Calculated properties

1. AlPO4 (I-4): r²SCAN V/N 15.4 Å3/atom; vs measured: volume = 12.94 Å³/atom (diffraction)